{"formula": "HfO3Zn", "sg": "R3c, rhombohedral", "xc": "r²SCANh", "calculated E_g^dir [eV]": 5.19, "volumetric mass density [g/cc]": 8.44, "E_compound − E_competing phases [meV/atom]": 69}
{"formula": "BrMg2RbSe2", "sg": "Imm2, orthorhombic", "xc": "r²SCANh", "calculated E_g^dir [eV]": 3.91, "volumetric mass density [g/cc]": 3.37, "E_compound − E_competing phases [meV/atom]": 85}
{"formula": "RbXeF5", "sg": "Cmc21", "xc": "DFT-HSE06", "calculated E_g^dir [eV]": 5.32}
{"formula": "KNaSi2O5", "sg": "P21", "xc": "DFT-r2SCAN", "calculated E_g^dir [eV]": 5.27}
{"formula": "SnGeSi2S8", "sg": "P-4", "xc": "DFT-HSE06", "calculated E_g^dir [eV]": 3.48}
{"formula": "Ag2O2Pd", "sg": "Immm, orthorhombic", "xc": "DFT-HSE06", "calculated E_g^dir [eV]": 2.28}
{"formula": "CsMoCl3", "sg": "C2/c", "xc": "r²SCAN+U+rVV10", "calculated E_g^dir [eV]": 2.87}
{"formula": "As2Cs3F13Mn2", "sg": "C2/m, monoclinic", "xc": "r²SCAN+U", "calculated E_g^dir [eV]": 3.43}
{"formula": "rock-salt LiBr", "sg": "Fm-3m", "experimental value": "band gap 7.6 eV", "xc": "r²SCAN+U", "calculated E_g^dir [eV]": 5.87}
{"formula": "ClGeH3", "sg": "Cmc2_1, orthorhombic", "xc": "HSE06+D3", "calculated E_g^dir [eV]": 6.16, "volumetric mass density [g/cc]": 2.34}
{"formula": "Sr2RhOsO6", "sg": "I4/m", "xc": "DFT-HSE06", "calculated E_g^dir [eV]": 1.27}
{"formula": "BaThO3", "sg": "Imma", "xc": "DFT-HSE06", "calculated E_g^dir [eV]": 5.11}
{"formula": "HNaO", "sg": "P6_3/mcm, hexagonal", "xc": "DFT-r2SCAN", "calculated E_g^dir [eV]": 4.64}
{"formula": "CoO6PbTe2", "sg": "P2_1/c, monoclinic", "xc": "r²SCAN+U", "calculated E_g^dir [eV]": 2.55}
{"formula": "LiAlSe2", "sg": "I-42d", "experimental value": "LiAlSe2 (Pna21): band gap 3.6 eV (powder, optical band gap)", "xc": "r²SCANh", "calculated E_g^dir [eV]": 4.10, "volumetric mass density [g/cc]": 3.43, "E_compound − E_competing phases [meV/atom]": -104}
{"formula": "F6MoZn", "sg": "R-3, rhombohedral", "xc": "r²SCAN+U", "calculated E_g^dir [eV]": 1.94}
{"formula": "Pt2ZrS6", "sg": "P-31m", "xc": "DFT-HSE06", "calculated E_g^dir [eV]": 2.08}
{"formula": "BaC2Pd", "sg": "P4/nmm, tetragonal", "xc": "DFT-HSE06", "calculated E_g^dir [eV]": 2.03}
{"formula": "CaO6Pb2Te", "sg": "P2_1/c, monoclinic", "xc": "DFT-r2SCAN", "calculated E_g^dir [eV]": 3.48}
{"formula": "KLaPt2S6", "sg": "C2/m, monoclinic", "xc": "DFT-HSE06", "calculated E_g^dir [eV]": 2.21}
{"formula": "BrLaO", "sg": "P4/nmm, tetragonal", "experimental value": "band gap 5.35 eV (powder, diffuse reflectance)", "xc": "DFT-PBE", "calculated E_g^dir [eV]": 3.93}
{"formula": "Rb2SbTl", "sg": "Fm-3m, cubic", "xc": "DFT-HSE06", "calculated E_g^dir [eV]": 1.17, "calculated SOC-corrected band gap [eV]": 0.43}
{"formula": "RbHS·H2O", "sg": "Cmc2_1, orthorhombic", "xc": "DFT-HSE06", "calculated E_g^dir [eV]": 4.74}
{"formula": "Li2LuScTe4", "sg": "P-3m1, trigonal", "xc": "DFT-HSE06", "calculated E_g^dir [eV]": 2.16}
{"formula": "Cu(OH)F", "sg": "Cc", "xc": "DFT-r2SCAN", "calculated E_g^dir [eV]": 0.95}
{"formula": "AsFeNiO5", "sg": "P4_122, tetragonal", "xc": "r²SCAN+U", "calculated E_g^dir [eV]": 1.96}
{"formula": "BiAlO3", "sg": "R-3", "xc": "DFT-HSE06", "calculated E_g^dir [eV]": 4.50}
{"formula": "Cl4Zr", "sg": "P2/c, monoclinic", "xc": "DFT-PBE", "calculated E_g^dir [eV]": 3.77}
{"formula": "RbCuF3", "sg": "P4/mbm", "xc": "r²SCAN+rVV10", "calculated E_g^dir [eV]": 1.53}
{"formula": "half-Heusler LiNZn", "experimental value": "band gap 1.91 eV (at an unstated temperature), density 4.61 g/cm³ (antifluorite type)", "xc": "DFT-HSE06", "calculated E_g^dir [eV]": 1.89, "volumetric mass density [g/cc]": 4.97, "E_compound − E_competing phases [meV/atom]": -72}
{"formula": "K3LuO6", "sg": "Cm, monoclinic", "xc": "DFT-HSE06", "calculated E_g^dir [eV]": 4.59, "volumetric mass density [g/cc]": 3.66}
{"formula": "Cs2WO4", "sg": "C2/m", "xc": "DFT-HSE06", "calculated E_g^dir [eV]": 6.29, "volumetric mass density [g/cc]": 5.06, "E_compound − E_competing phases [meV/atom]": -174}